With LDA, we obtain for zinc-blende BeTe (P = 4 GPa) (remark: without LO-TO splitting) a top optical phonon of 525 cm⁻¹. Experimentally, BeTe (F-43m) has a highest zone-centre phonon of 461 cm⁻¹ (film, Raman scattering).